DFT (PBEsol) predicts that Ag2 As1 Cu1 Te4 (No. 82) has a cell volume per atom of 28.8 Å³/atom.

hybrid DFT (HSE06) predicts that La3P2S (C2/m) has a cell volume per atom of 26.8 Å³/atom.

DFT (PBEsol) gives Ag1 F8 Sc1 Sr2 (No. 139) a cell volume per atom of 14.2 Å³/atom.

hybrid DFT (HSE06) predicts that MoBr3 (R-3c) (remark: not the ground state) has a cell volume per atom of 27.2 Å³/atom. As measured, MoBr3 (Pmmn) has a volume of 28.53 Å³/atom (diffraction).

DFT (PBEsol) gives Ag2 Cu3 (No. 166) a cell volume per atom of 14.6 Å³/atom.

PET-OMAD-S (machine-learned potential) predicts that S2 Sc1 Y1 (No. 123) has a cell volume per atom of 18.9 Å³/atom.

DFT (r2SCAN) gives PdSn2 (Fm-3m) a cell volume per atom of 22.7 Å³/atom. When PdSn2 (I41/acd) is measured, the volume is 21.37 Å³/atom (diffraction).

rVV10 gives 1T-NbTe2 (P-3m1) (-1.5% uniaxial strain along [1-100]) a cell volume per atom of 27.8 Å³/atom. Experimentally, unstrained NbTe2 (C2/m) has a volume of 26.20 Å³/atom (diffraction).

hybrid DFT (HSE06) predicts that Cd1 Mg1 O4 V1 (No. 8) has a cell volume per atom of 12.2 Å³/atom.

hybrid DFT (HSE06) predicts that HfPb2 (P4/nmm) has a cell volume per atom of 26.0 Å³/atom.

HSE03 predicts that Fe2 Sb1 (No. 129) has a cell volume per atom of 16.8 Å³/atom.

DFT (PBEsol) predicts that Li3BiS4 (I-42m) has a cell volume per atom of 21.9 Å³/atom.

r2SCAN+rVV10 predicts that Hf1 O8 Pb1 Zr2 (No. 121) (at 10 GPa) has a cell volume per atom of 11.0 Å³/atom.

DFT (r2SCAN) gives Ba1 Hf1 P2 (No. 12) a cell volume per atom of 24.6 Å³/atom.

DFT (PBEsol) predicts that Cd1 Rh2 (No. 227) has a cell volume per atom of 15.9 Å³/atom.

DFT (r2SCAN) predicts that Ru4NiPt3P4 (P-43m) has a cell volume per atom of 14.0 Å³/atom.

AM05 gives FeSi-type PtAl (+1.2% uniaxial strain along [111]) a cell volume per atom of 14.4 Å³/atom.

DFT (PBEsol) gives K2 Te5 (No. 12) a cell volume per atom of 36.0 Å³/atom.

hybrid DFT (HSE06) predicts that β-MoSi2 has a cell volume per atom of 13.2 Å³/atom. When MoSi2 (I4/mmm) is measured, the volume is 13.42 Å³/atom (diffraction).

r2SCAN+rVV10 gives Mo1 Te2 (No. 187) (+2% biaxial strain in the (0001) plane) a cell volume per atom of 29.3 Å³/atom. When unstrained Mo1 Te2 (P63/mmc) is measured, the volume is 24.96 Å³/atom (diffraction).

DFT (PBEsol) gives Ba3 In2 O6 (No. 139) a cell volume per atom of 17.1 Å³/atom. Measurements on it find a volume of 17.33 Å³/atom (diffraction).

DFT (r2SCAN) predicts that Co1 Pt8 (No. 139) has a cell volume per atom of 14.9 Å³/atom.

r2SCAN+SOC predicts that Ag2 Cu1 Pt5 (No. 139) has a cell volume per atom of 15.3 Å³/atom.

PET-MAD-S 1.6 (machine-learned potential) predicts that Ga2Al4N3As3 (Cm) (+0.8% uniaxial strain along [100]) has a cell volume per atom of 16.1 Å³/atom.